Simulation summary

hcp Ni in P63/mmc
functional: revPBE
density of states within about 0.2 eV of the Fermi level: 1.956 states/eV per atom
spin polarisation near the Fermi level: -83.16 %
largest spin moment on one atom: 0.676 μB
measured: Ni (Fm-3m): ordered moment 0.6 μB (for Ni, reduced to saturation at 0 K)

AlNbBi2Cl2 in P2/m
functional: DFT (LDA)
density of states within about 0.2 eV of the Fermi level: 0.639 states/eV per atom